Formula & Space group & System & Method & Remark & Calculated bandgap energy [eV] & measured \\
\hline
Ti$_3$S$_2$Se$_4$ & P3m1, trigonal & - & HSE06 & - & 0.00 & - \\
intermetallic Ta$_3$Nb$_4$ & I4/mmm, tetragonal & biaxially strained by -2.4% in the (001) plane & r²SCAN & - & 0.00 & - \\
ordered GaSe$_{0.5}$S$_{0.5}$ & R3m, rhombohedral & - & HSE06+D3(BJ) & - & 1.86 & - \\
CdCuGe$_2$P$_4$ & I-4, tetragonal & - & TPSS & - & 0.00 & - \\
alpha-Ge$_3$N$_4$ & - & - & HSEsol & - & 3.78 & - \\
Rb4CdP2 & R-3m & - & DSH & - & 1.81 & - \\
trigonal Se & P3121 & -2.25% biaxial strain in the (10-10) plane & rVV10 & - & 0.71 & unstrained Se (hexagonal selenium, P3121): band gap 1.8 eV (quoted experimental value) \\
TaCo$_2$As$_2$ (tantalum cobalt arsenide) & P-3m1, trigonal & - & rSCAN & - & 0.00 & - \\
intermetallic Zr$_8$AgAuIn$_2$ & C2/m, monoclinic & biaxially strained by +3% in the (001) plane & optB86b-vdW & - & 0.00 & - \\
Cu$_2$PbTe$_3$ (copper lead telluride) & Imm2, orthorhombic & - & r²SCAN+SOC & - & 0.00 & - \\
ordered Hf$_{1.5}$Ti$_{0.5}$Pd & P4mm, tetragonal & biaxially strained by -0.8% in the (001) plane & LDA & - & 0.00 & - \\
Cs$_2$FeCdC$_6$N$_6$ & Fm-3m, cubic & - & GGA-PBEsol & - & 4.31 & - \\
SrTiPt2Ga & I-4m2 & -1% biaxial strain in the (001) plane & LAK & - & 0.00 & - \\
Zr2N2S & P-3m1 & - & M06-2X & - & 3.97 & Zr2N2S (P63/mmc): optical gap 2.9 eV (film, nanostructure, 99 nm, ellipsometry) \\
CaMg$_3$Se$_4$ (calcium magnesium selenide) & Pm-3m, cubic & - & PBE0 & - & 3.01 & - \\
GaAl$_2$BN$_4$ & I-4, tetragonal & at 9 GPa & GGA-PBEsol & - & 3.00 & - \\
intermetallic BaCa$_4$Mg & P4/mmm, tetragonal & - & HSE06 & doubtful: it relaxed to a cell whose proportions differ from the given one's by over 8% & 0.00 & - \\
Co4Ga3Ge & P4/mmm & +1% uniaxial strain along [110], other dimensions held & HSE06 & - & 0.00 & - \\
BaBi$_2$S$_4$ (barium bismuth sulfide) & Cmcm, orthorhombic & cell parameters taken from SrBi$_2$S$_4$ & DD-r²SCANH+SOC & - & 0.83 & - \\
NaMgSb (sodium magnesium antimonide) & P4/nmm, tetragonal & - & GGA-PBEsol & - & 1.00 & - \\
intermetallic Ag$_2$CuAl & P4mm, tetragonal & - & r²SCAN+SOC & - & 0.00 & - \\
intermetallic CaDyIr$_2$Al & C2, monoclinic & - & HSE12s & - & 0.00 & - \\
CdGa$_2$GeAs$_4$ & I-42m, tetragonal & - & PBE0-1/3 & - & 2.00 & - \\
BaSb$_2$O$_6$ & P4/mmm, tetragonal & biaxially strained by +1% in the (001) plane & revTPSS & - & 0.00 & - \\